Simulation summary

cubic hafnium(IV) nitride by GLLB-SC => mean electron effective mass 0.43 m_e
FeIr6Al (space group P4/mmm), spins parallel by DFT-PBEsol => lattice constant a 3.791 Å, lattice constant c 7.612 Å, density 18.76 g/cm³, mean distance to the nearest neighbour 2.663 Å
ZrS2 (zirconium(IV) sulfide) (space group P6_3/mmc) by HSE06+BSE => binding energy of the lowest direct exciton 0.323 eV
WO3 (tungsten(VI) oxide) (space group Pbcn), +3.6% uniaxial strain along [001] by TASK (remark: doubtful) => mean electron effective mass 0.43 m_e; vs measured: unstrained WO3 (P21/c): electron mass = 0.9 m_e (298 K, approximate value)
Rb2SiSb2 (space group Ibam), +1% biaxial strain in the (010) plane by DFT-HSE06 => longest distance from Si to its first shell of neighbours 2.612 Å, strain normal to the (010) plane -0.360 %
LaNbS4 (space group I4_1/a) by SevenNet-0 (machine-learned potential) (remark: doubtful: the cell is unstable against strain in DFT) => elastic constant C11 77.03 GPa, elastic constant C12 47.64 GPa, elastic constant C13 40.62 GPa, elastic constant C33 66.92 GPa, elastic constant C44 12.92 GPa
Sc4O (space group Cmce), +1.2% shear strain between [001] and [010] by DFT-r2SCAN => mean distance to the nearest neighbour 2.239 Å, shortest distance from Sc to its first shell of neighbours 2.232 Å, longest distance from Sc to its first shell of neighbours 2.251 Å
GdCoPbSi2 (space group Ama2) by PET-OMat-S (machine-learned potential) => bulk modulus 89 GPa
C5H5FIN (space group P21/m) by r²SCAN+D4 => calculated band gap 2.33 eV
C4H14I2CoN2O6 (space group P2_1/c) by PET-OMat-S (machine-learned potential) => bulk modulus 12 GPa
MgGa2Se3Te (space group P1), P1 order with 42% unlike pairs by PET-OMat-S (machine-learned potential) => shear modulus (Hill average) 17.02 GPa, Young's modulus (Hill average) 42.87 GPa, highest zone-centre vibration of the computed cell 272.5 cm⁻¹, energy relative to the P1 order with 50% unlike pairs 3.533 meV/atom, Poisson's ratio (Hill average) 0.260, longitudinal speed of sound in a polycrystal 3.433 km/s
A-type yttria by DFT-HSE06 => calculated smallest direct gap 6.081 eV; vs measured: Y2O3 (Ia-3): band gap = 5.6 eV (approximate)
WPd4 (space group I4/m) by DFT-PBEsol => lowest optical phonon at the zone centre (negative if imaginary) 128.7 cm⁻¹
FePdTi2 (space group P4/mmm) by MACE-MPA-0 (machine-learned potential) => formation energy -0.38 eV/atom
Mg5Ni3O8 (space group R-3m), spins up-up-down by DFT-HSE06 => calculated band gap 4.85 eV
KCuPS4 (space group I-4) by DFT-r2SCAN (remark: doubtful: it includes the strain energy of another functional's geometry) => formation energy -0.56 eV/atom
CaPt6B2 (space group P6/mmm) by PBEsol+SOC => density of states within about 0.2 eV of the Fermi level 0.311 states/eV per atom
Ga2TeS (space group R3m), -1% uniaxial strain along [1-100] by rev-vdW-DF2 (remark: doubtful) => hole mass (harmonic mean over directions) 0.363 m_e
ordered Si0.5Ge0.5 (space group P-6m2), -1.5% biaxial strain in the (10-10) plane by GFN1-xTB (tight binding) (remark: without LO-TO splitting) => highest zone-center phonon frequency 392 cm-1; vs measured: Si0.5Ge0.5 (diamond-type random alloy, Fd-3m): highest zone-centre phonon = 490 cm⁻¹ (film, 300 K, Raman scattering)
MgAl2O4 spinel (space group Fd-3m), -1.5% uniaxial strain along [111] by DFT-PBEsol => median energy of the optical transitions 12.57 eV, energy relative to the unstrained cell 2.434 meV/atom, uniaxial stress, positive in tension -5.187 GPa
cubic cesium lead trichloride, +1% biaxial strain in the (001) plane by DFT-r2SCAN => volume 37.0 Å³/atom; vs measured: unstrained CsPbCl3 (Pm-3m): volume = 35.22 Å³/atom (diffraction)
C6H18Cr2N12 (space group R-3), +1.6% uniaxial strain along [1-100] by SOGGA11 (remark: doubtful) => mean electron effective mass 8.00 m_e
Ba2SrRu3O9 (space group R-3m), at 6 GPa by DFT-r2SCAN => lattice constant a 5.604 Å, lattice constant c 21.29 Å, density 6.966 g/cm³, mean distance to the nearest neighbour 2.133 Å, shortest distance from Sr to its first shell of neighbours 2.802 Å, longest distance from Sr to its first shell of neighbours 2.830 Å
Pb3Zn3S2Se4 (space group Cm) by DFT-PBEsol => calculated band gap 0.78 eV
Ce3LuTe2SeS (space group Pm) by DFT-PBEsol => density of states within about 0.2 eV of the Fermi level 2.826 states/eV per atom, spin polarisation near the Fermi level 71.08 %, largest spin moment on one atom 0.855 μB
LiLa2FeO6 (space group R-3), -3% biaxial strain in the (11-20) plane by MACE-MPA-0 (machine-learned potential) (remark: not the ground state) => volume 11.4 Å³/atom
C8H18As2O4 (space group C2/m), at 1 GPa by DD-RSH-CAM => calculated smallest direct gap 7.626 eV
Sr2RuZrO6 (space group P4/mmm) by DFT-PBEsol => density 5.892 g/cm³, mean distance to the nearest neighbour 2.152 Å, lattice constant a 4.027 Å, lattice constant c 8.056 Å, mean distance from the Zr site to its 6 nearest neighbours 2.032 Å
Be2SnGePAs3 (space group P1), at 1 GPa by DFT-r2SCAN => hole mass (harmonic mean over directions) 0.219 m_e
Ta3Ru2 (space group R-3m) by MACE-MPA-0 (machine-learned potential) => volume 16.8 Å³/atom
Ga2BiSb (space group Pmm2) by DFT-r2SCAN => density 6.417 g/cm³, mean distance to the nearest neighbour 2.693 Å, lattice constant a 4.419 Å, lattice constant b 4.419 Å, lattice constant c 24.92 Å
IrNi2Si4 (space group R-3m) by MACE-MPA-0 (machine-learned potential) => elastic constant C44 86.26 GPa, Poisson's ratio (Hill average) 0.366, longitudinal speed of sound in a polycrystal 5.804 km/s, transverse speed of sound in a polycrystal 2.667 km/s, elastic Debye temperature 373.0 K